r²SCAN predicts that weberite lead antimonate (Ima2, #46) has a C11 of 214 GPa, a C12 of 78.4 GPa, a C13 of 102 GPa, a C22 of 201 GPa, a C23 of 63.7 GPa and a C33 of 257 GPa. r²SCAN predicts that Y3AlO6 (Cmc21, #36) (remark: signs depend on the cell's orientation) has a piezoelectric stress coefficient e15 of 0.33 C m⁻², a piezoelectric stress coefficient e24 of 0.15 C m⁻², a piezoelectric stress coefficient e31 of -0.10 C m⁻², a piezoelectric stress coefficient e32 of -0.40 C m⁻² and a piezoelectric stress coefficient e33 of 0.20 C m⁻². r²SCAN gives niobium phosphide (P-6m2, #187) (remark: without LO-TO splitting) a highest optical phonon frequency at Γ of 366 cm-1. In experiments on NbP (I41md), the highest zone-centre phonon is 391 cm⁻¹ (single crystal, Raman at room temperature). HSE predicts that the Sn 3d5/2 core level of Mg2SnGeP4 (I-4) has an electron binding energy with the valence band edge Ev taken as zero of 482.34 eV. r²SCAN gives ZrTeO5 (C2/c) (at 300 K) a κ_lat of 14 W m⁻¹ K⁻¹, an isotopically pure lattice thermal conductivity of 14 W m⁻¹ K⁻¹, a κ_lat (grain size 100 nm) of 9.4 W m⁻¹ K⁻¹, a lattice component of thermal diffusivity of 5.9 mm²/s, a constant-volume heat capacity of 2.40 MJ/(m³ K) and an anharmonic phonon linewidth as a percentage of phonon frequency (weighted by heat capacity) of 1.6. HSE06+SOC predicts that hole carriers in Sr3Si2P4 (C2/c, #15) has a Seebeck coefficient α for a doping density of 1e+18/cm³ at 600 K of 668 μV/K, a Seebeck coefficient α for a doping density of 1e+19/cm³ at 600 K of 470 μV/K, a Seebeck coefficient α for a doping density of 1e+20/cm³ at 600 K of 273 μV/K and a Seebeck coefficient α for a doping density of 1e+21/cm³ at 600 K of 91 μV/K. r2SCAN+rVV10 and r2SCAN gives Tl4O3 (P21/m, #11) a strongest infrared line wavenumber of 188 cm-1, an intensity of the strongest infrared line of 1342 km/mol, a sum of infrared (IR) band intensities of 6015 km/mol and a largest ωLO among the polar modes of 429 cm-1. r2SCAN+rVV10 and HSE06 predicts that Ni(C2H8N2)(C2O4) (C2/m) has a strongest infrared line wavenumber of 1643 cm-1, an intensity of the strongest infrared line of 1890 km/mol, a sum of infrared (IR) band intensities of 5413 km/mol and a largest ωLO among the polar modes of 3482 cm-1. r²SCAN predicts that LuBiO3 (Pnma, #62) (300 K) has a lattice thermal conductivity along the a axis of 4.7 W m⁻¹ K⁻¹, a b-axis lattice thermal conductivity of 4.6 W m⁻¹ K⁻¹ and a c-axis phonon thermal conductivity kph of 5.3 W m⁻¹ K⁻¹. r2SCAN+SOC predicts that hole carriers in CdInPSe (R3m, #160) (remark: The undoped crystal's own electrons and holes change the coefficient by 10 μV/K or more up to 10¹⁸ per cm³ at 900 K, and the second set's often at heavier doping and lower temperature too. Those values hang on the gap, and on giving electrons and holes the same relaxation time. r2SCAN usually makes a gap too narrow. HSE06 gives these bands a gap of 1.29 eV) has a Seebeck coefficient α for a doping density of 1e+18/cm³ at 900 K of 653 μV/K, a Seebeck coefficient α for a doping density of 1e+19/cm³ at 900 K of 486 μV/K, a Seebeck coefficient α for a doping density of 1e+20/cm³ at 900 K of 296 μV/K and a Seebeck coefficient α for a doping density of 1e+21/cm³ at 900 K of 134 μV/K. r2SCAN+SOC predicts that chalcopyrite zinc silicon arsenide has a Seebeck coefficient S (undoped, DOS scattering, 900 K) of 173 μV/K. HSE06+SOC gives hole carriers in double perovskite Ca2ScTaO6 a maximum power factor divided by relaxation time at 300 K of 11 ×10¹⁰ W/(m K² s), a maximum power factor divided by relaxation time at 600 K of 21 ×10¹⁰ W/(m K² s) and a maximum power factor divided by relaxation time at 900 K of 26 ×10¹⁰ W/(m K² s). r2SCAN+SOC gives n-type carriers in In5S5Br (Pmn21, #31) a maximum power factor divided by relaxation time at 300 K of 10 ×10¹⁰ W/(m K² s), a maximum power factor divided by relaxation time at 600 K of 19 ×10¹⁰ W/(m K² s) and a maximum power factor divided by relaxation time at 900 K of 26 ×10¹⁰ W/(m K² s). r²SCAN predicts that Zn(AsF6)F (Imma) has a largest ωLO among the polar modes of 795 cm-1. r²SCAN predicts that Ti2GeC MAX phase (P63/mmc) (remark: without LO-TO splitting) has a highest optical phonon frequency at Γ of 628 cm-1. r²SCAN predicts that Sr4RuO6 (R-3c, #167) has an rms displacement of Sr along c at 298 K of 0.076 Å, a r.m.s. amplitude of thermal vibration of Sr transverse to the c-axis at T = 298 K of 0.080 Å, an rms displacement of Ru along c at 298 K of 0.056 Å, a r.m.s. amplitude of thermal vibration of Ru transverse to the c-axis at T = 298 K of 0.060 Å, an rms displacement of O along c at 298 K of 0.080 Å and a r.m.s. amplitude of thermal vibration of O transverse to the c-axis at T = 298 K of 0.088 Å.